crystal; space group; system; method; remark; result; experimental value
tetragonal NaCu₄S₃; P4/mmm; -; GGA-PBEsol; -; ΔHf -0.39 eV per atom; -
monoclinic MgZn₃O₄; Pm; -; GGA-PBEsol; -; "min. O–1NN distance 1.960 Å; longest O bond length in the first coordination shell 1.991 Å"; -
Pb3Zr2O7; I4/mmm; at 12 GPa; GGA-PBEsol; -; hole eff. mass (directional harmonic avg.) 0.480 m_e; -
tetragonal RuPt; P4/mmm; -; r²SCAN; without LO-TO splitting; highest Γ-point phonon frequency 205 cm-1; -
Ca2MnVO6; P4/mmm; -; GGA-PBEsol; doubtful: it includes the strain energy of another functional's geometry; ΔHf -2.61 eV per atom; -
monoclinic In₂GaAlS₆; Cm; +1% equibiaxial strain in (010); HSE06@PBE; -; calculated smallest direct gap 2.557 eV; -
cubic Sr₄Bi₃; I4̄3d; -; GGA-PBE; doubtful; density of states N(E) averaged over approximately EF ± 0.4 eV 0.565 states/eV per atom; -
rhombohedral scandium aluminate; R3c; -; GGA-PBE; doubtful: it includes the strain energy of another functional's geometry; ΔHf -3.20 eV per atom; -
tetragonal Sr₂NbRuO₆; P4/mcc; -; DFT-LDA; -; mean atomic volume 12.1 Å^3/atom; -
tetragonal TiVO₄; I4̄m2; uniaxially strained by -2.4% along [001]; GGA-PBE; -; magnetization M 0.16 μB per atom; -
orthorhombic NbW₃; Ama2; -; PET-MAD-S 1.6 (machine-learned potential); -; lowest zone-center optical phonon frequency (negative if imaginary) 101.4 cm-1; -
trigonal Zn₂SeTe; P3m1; -; r²SCAN; -; mean atomic volume 25.4 Å^3/atom; -
L10 VIr; -; +1.5% equibiaxial strain in (001); GGA-PBEsol; without LO-TO splitting; highest Γ-point phonon frequency 237 cm-1; -
moncheite (platinum ditelluride); -; at a pressure of 4.5 GPa; PBE+D3(BJ); -; relative volume change -5.192 %; -
chalcopyrite CuGaSe2; I-42d; +1.5% biaxial strain in the (001) plane; GGA-PBE; -; mean atomic volume 22.9 Å^3/atom; unstrained CuGaSe2 (I-42d): volume = 21.76 Å³/atom (293 K, diffraction)
hexagonal cobalt(II) selenide; P6₃mc; at a pressure of 3 GPa; GGA-PBE; -; "density of states N(E) averaged over approximately EF ± 0.2 eV 0.922 states/eV per atom; average band velocity magnitude at EF 3.433 10⁵ m/s; enthalpy with the P63/mmc phase taken as zero 151.4 meV/atom"; -
kesterite-type copper zinc silicon selenide; -; -; optB88-vdW; -; ΔHf -0.38 eV per atom; -
BaSrHfNbO6; F-43m; -; GGA-PBE; doubtful: it includes the strain energy of another functional's geometry; ΔHf -3.05 eV per atom; -
cubic tin monoxide; Fm3̄m; -; DFT-LDA; doubtful: it includes the strain energy of another functional's geometry; total energy referenced to form 1 of the Cmce (formerly Cmca) structure 325.9 meV/atom; -
rhombohedral HfSiC₂; R3m; +1.5% uniaxial deformation along [11̄00], cell otherwise fixed; GGA-PBE; doubtful; average electron effective mass 0.48 m_e; -
rhombohedral AlZnInO₄; R3m; keeping the ScZnInO₄ lattice; GGA-PBEsol; -; calculated smallest direct gap 1.445 eV; -
orthorhombic In₂GaSb₃; C222₁; -; MACE-MPA-0 (machine-learned potential); -; mean atomic volume 33.8 Å^3/atom; -
cubic LuGa₃; Pm3̄m; -; GGA-PBE; -; "density of states N(E) averaged over approximately EF ± 0.2 eV 0.377 states/eV per atom; average band velocity magnitude at EF 8.120 10⁵ m/s; G_VRH 36.14 GPa; VRH Young's modulus 91.97 GPa; c11 114.8 GPa; c12 43.72 GPa"; -
rhombohedral PbSnSe₂; R3̄m; at a pressure of 2 GPa; GGA-PBE; -; mean atomic volume 28.2 Å^3/atom; -